DFT results

* AlP (space group P42/mnm): r2SCAN+rVV10 formation energy per atom -0.7 eV/atom; vs measured: AlP (F-43m): formation enthalpy = -166.5 kJ/mol (single crystal, 298 K)
* I7 K1 Rb2 Zr2 (space group C2/c): r2SCAN+rVV10 formation energy per atom -1.3 eV/atom
* N4 Nb1 Y3 (space group Cmmm): r²SCAN total magnetic moment per atom 0.0 μB per atom
* O25 Ta3 V7 (space group P4/n): r²SCAN bulk modulus B 47 GPa
* LiC₆H₄O₃N·H₂O (space group P2₁/c): r2SCAN+D4 total magnetic moment per atom 0.0 μB per atom
* MgPtMoO6 (space group P-421m): r²SCAN mass density 6.99 g/cm3, E_compound − E_competing phases 60 meV per atom, cohesive energy (E_coh) 5.15 eV/atom
* Hg3 S2 Se4 Zn3 (space group I-42d): r²SCAN formation energy per atom -0.6 eV/atom
* As2 Ir1 Ni1 Se2 (space group Pc): r²SCAN largest local moment 0.71 μ_B, magnetic energy difference ΔE = E_other − EFM (lowest-energy other order) -14 meV per magnetic atom
* SrCuMgGaSe4 (space group I-4): r²SCAN volume 24 Å^3/atom
* (01-12)-oriented In4 Mg3 surface (space group R-3): r2SCAN+rVV10 surface energy per unit area 0.6 J m-2
* La3 S6 Sb1 (space group P6₃): the study of doping limits (r2SCAN, against HSE06's band edges) p-type doping limit relative to the valence band maximum 1.00 eV, E_CBM − E_pin for n-type doping 0.44 eV, minimum of the electron and hole doping limits 0.44 eV
* As3 Cs3 Ga1 Li1 Mg1 (space group Aem2): HSE06+D3 formation energy per atom -0.7 eV/atom
* Al1 In1 O3 (space group Pna2₁): HSE06 electron Fermi-surface complexity factor calculated with the HSE06 hybrid functional 1, effective mass m* of electrons along the axis of smallest mass from the HSE06 hybrid functional 0.31 m_0, HSE06 conduction-band effective mass in the heavy-mass direction 0.32 m_0, smallest HSE06 direct gap between the first and second conduction bands near the band edge 2.05 eV, assured electron complexity factor (HSE06) 1, assured HSE06 electron DOS effective mass 0.31 m_0
* ferric arsenate (FeAsO₄) (space group P-1): r2SCAN+U bulk modulus B 37 GPa
* Ge2S3F (space group R3): r2SCAN+rVV10 mass density 3.39 g/cm3, E_compound − E_competing phases 193 meV per atom, cohesive energy (E_coh) 3.70 eV/atom
* BaCo2P4 (space group I4/mmm), (211) surface: r²SCAN workfunction 3.8 eV
* Cu1 F3 Hf15 O45 Sr16 (space group P1): r²SCAN formation energy per atom -3.6 eV/atom
* Mg5 O8 Sc2 (space group Immm): r²SCAN shear elastic modulus 107 GPa, modulus of elasticity 258 GPa
* Hf1 La2 Te5 (space group Pnma): HSE06 computed band gap 0.9 eV
* Al2 Fe9 Si1 Zr6 (space group P6₃/mcm): r²SCAN mean formation energy of a set of vacancies 2.67 eV
* Li3CuO2 (space group Ibam): r²SCAN computed band gap 2.2 eV
* Ir3 Pt7 Rb2 Si5 (space group C2): PBEsol total magnetic moment per atom 0.0 μB per atom
* (010)-oriented Ga1 Ni3 Si5 surface (space group Imm2), non-spin-polarized: r²SCAN surface energy per unit area 1.4 J m-2
* β-barium orthotitanate, pH: 7: a Pourbaix diagram (r2SCAN, with tabulated energies of ions and oxides) ΔG_pbx (pH 7, 1.23 V) 0.40 eV/atom, atomic fraction lost to dissolution or gas evolution at pH 7 and 1.23 V (excluding O and H) 67 %, volume of oxygen-bearing solid decomposition products relative to the original volume at 1.23 V and pH 7 0.3